Simulation summary

Ru5VSc4 (space group P4/mmm, No. 123)
functional: HSE12
density of states N(E) averaged over approximately EF ± 0.4 eV: 0.356 states/eV per atom

PtY8Se3S4 (space group R-3m, No. 166), neutral selenium-site vacancy (V_Se), cell size N_atoms = 32
functional: r²SCAN+SOC
density of states N(E) averaged over approximately EF ± 0.4 eV: 0.473 states/eV per atom

B2 InPd
functional: rVV10
density of states N(E) averaged over approximately EF ± 0.4 eV: 0.383 states/eV per atom

InPt9TiHf (space group I4/mmm, No. 139)
functional: LDA
density of states N(E) averaged over approximately EF ± 0.4 eV: 0.419 states/eV per atom

monteponite (cadmium(II) oxide)
functional: WC
remark: doubtful: the average over energy may be far from the value at the Fermi level itself, and can even change the other way
density of states N(E) averaged over approximately EF ± 0.4 eV: 0.291 states/eV per atom

Al8HfSc3 (space group P3m1, No. 156), neutral interstitial carbon (C_i), cell size N_atoms = 36
functional: optPBE-vdW
density of states N(E) averaged over approximately EF ± 0.4 eV: 0.488 states/eV per atom

Pd8Sc2Te (space group P4/mmm, No. 123), neutral palladium on the scandium site (Pd_Sc), cell size N_atoms = 33
functional: r²SCAN+SOC
density of states N(E) averaged over approximately EF ± 0.4 eV: 0.440 states/eV per atom

CrMo3Hf2 (space group R-3m, No. 166), neutral molybdenum-site vacancy (V_Mo), cell size N_atoms = 24
functional: TASK
density of states N(E) averaged over approximately EF ± 0.4 eV: 0.751 states/eV per atom

tantalum disilicide (space group P3112, No. 151), aluminum substitutional on tantalum (Al_Ta), 1 of 9 replaced
functional: r²SCAN+SOC
remark: doubtful: the average over energy may be far from the value at the Fermi level itself, and can even change the other way
density of states N(E) averaged over approximately EF ± 0.4 eV: 0.265 states/eV per atom

MoW5V6 (space group C2/m, No. 12), niobium substitutional on tungsten (Nb_W) (site 2 of 3), 1 of 10 replaced
functional: r²SCAN
density of states N(E) averaged over approximately EF ± 0.4 eV: 0.947 states/eV per atom

Pt2IrCr (space group P4/mmm, No. 123), zinc substitutional on platinum (Zn_Pt), 1 of 16 replaced
functional: GGA-PBEsol
density of states N(E) averaged over approximately EF ± 0.4 eV: 0.955 states/eV per atom
electron spin polarization in an energy window around EF: 53.15 %
net magnetic moment of the simulation cell (spin only): 17.76 Bohr magnetons
maximum atom-resolved spin moment: 2.427 Bohr magnetons

Bi2GaBa6 (space group P-62m, No. 189)
functional: rVV10
density of states N(E) averaged over approximately EF ± 0.4 eV: 1.093 states/eV per atom

Mo3K2As3 (space group P-6m2, No. 187), phosphorus substitutional on arsenic (P_As) (site 1 of 2), 1 of 12 replaced
functional: GGA-PBEsol
density of states N(E) averaged over approximately EF ± 0.4 eV: 0.526 states/eV per atom

Ti4Co7Ge6 (space group Im-3m), Ga substituting for Ti, 1 in 8
functional: HSE06
density of states N(E) averaged over approximately EF ± 0.4 eV: 0.553 states/eV per atom

NbZr3Si4C8 (space group Pm, No. 6)
functional: AM05
density of states N(E) averaged over approximately EF ± 0.4 eV: 0.228 states/eV per atom

NbTa2C3 (space group P-3m1, No. 164), neutral niobium-site vacancy (V_Nb), cell size N_atoms = 48
functional: optB88-vdW
density of states N(E) averaged over approximately EF ± 0.4 eV: 0.314 states/eV per atom

Cu2CaAs2 (space group P-3m1, No. 164)
functional: r²SCAN
density of states N(E) averaged over approximately EF ± 0.4 eV: 0.630 states/eV per atom

Zr2Sc16As6P9S3 (space group P1), far pair
functional: r²SCAN
density of states N(E) averaged over approximately EF ± 0.4 eV: 0.266 states/eV per atom

Al5PtRh4 (space group P4/mmm, No. 123), neutral aluminum-site vacancy (V_Al) (site 3 of 3), cell size N_atoms = 40
functional: HSE06
density of states N(E) averaged over approximately EF ± 0.4 eV: 0.224 states/eV per atom

CoHfSr2O6 (space group I4/mmm, No. 139), carbon substitutional on oxygen (C_O), 1 of 18 replaced
functional: GGA-PBEsol
density of states N(E) averaged over approximately EF ± 0.4 eV: 0.369 states/eV per atom
electron spin polarization in an energy window around EF: -43.82 %
net magnetic moment of the simulation cell (spin only): 1.004 Bohr magnetons
maximum atom-resolved spin moment: 0.442 Bohr magnetons

VTi3C3 (space group Cmcm, No. 63)
functional: rMS-RPBEl
remark: doubtful: the average over energy may be far from the value at the Fermi level itself, and can even change the other way
density of states N(E) averaged over approximately EF ± 0.4 eV: 0.431 states/eV per atom

Al3Ru6NbTi2 (space group C2/m, No. 12), neutral ruthenium-site vacancy (V_Ru) (next to 4 Al, 1 Nb and 3 Ti), cell size N_atoms = 24
functional: GGA-PBEsol
density of states N(E) averaged over approximately EF ± 0.4 eV: 0.645 states/eV per atom

Al3AgSc4 (space group Pmmm, No. 47), neutral aluminum on the scandium site (Al_Sc) (next to 4 Ag and 4 Al), cell size N_atoms = 32
functional: HSE06
density of states N(E) averaged over approximately EF ± 0.4 eV: 0.453 states/eV per atom

SRO (space group Imma, No. 74)
functional: MGGAC
density of states N(E) averaged over approximately EF ± 0.4 eV: 0.272 states/eV per atom
electron spin polarization in an energy window around EF: -97.11 %
maximum atom-resolved spin moment: 1.442 Bohr magnetons
measured: SrRuO3 (Pnma): ordered moment = 1.4 μB (for Ru, neutron powder diffraction)

Nb2PdS6 (space group C2/m, No. 12), bismuth substitutional on sulfur (Bi_S) (site 2 of 3), 1 of 18 replaced
functional: rev-vdW-DF2
density of states N(E) averaged over approximately EF ± 0.4 eV: 0.278 states/eV per atom

Al6NiCo (space group P-6m2, No. 187)
functional: LDA
density of states N(E) averaged over approximately EF ± 0.4 eV: 0.337 states/eV per atom

Pd3BaGe (space group Imma, No. 74), silver substitutional on palladium (Ag_Pd) (site 2 of 2), 1 of 18 replaced
functional: HSE06
density of states N(E) averaged over approximately EF ± 0.4 eV: 0.353 states/eV per atom

Ga5Ir6Fe (space group C2/m, No. 12), palladium substitutional on iridium (Pd_Ir) (next to 1 Fe and 7 Ga), 1 of 12 replaced
functional: r²SCAN+rVV10
density of states N(E) averaged over approximately EF ± 0.4 eV: 0.337 states/eV per atom
electron spin polarization in an energy window around EF: -17.20 %
net magnetic moment of the simulation cell (spin only): 8.403 Bohr magnetons
maximum atom-resolved spin moment: 3.405 Bohr magnetons

Sr2Ir3Rh (space group R-3m), Na substituting for Sr, 1 in 8
functional: HSE06
density of states N(E) averaged over approximately EF ± 0.4 eV: 0.477 states/eV per atom

Fe2VTiTa2 (space group C2/m, No. 12)
functional: HSE06
density of states N(E) averaged over approximately EF ± 0.4 eV: 0.505 states/eV per atom
shear modulus (VRH average): 95.96 GPa
Young's modulus E in the Hill approximation: 251.9 GPa
Poisson's ratio from the Hill-averaged bulk and shear moduli: 0.312
longitudinal wave velocity of the polycrystalline aggregate: 5.582 km s⁻¹
vt (polycrystal): 2.917 km s⁻¹

Y3Ge5 (space group P-62c), Ca substituting for Y, 1 in 12
functional: GGA-PBEsol
density of states N(E) averaged over approximately EF ± 0.4 eV: 0.340 states/eV per atom

Sr3Pt7Zn2 (space group C2/m), neutral Zn interstitial, 48-atom cell
functional: HSE06
density of states N(E) averaged over approximately EF ± 0.4 eV: 0.298 states/eV per atom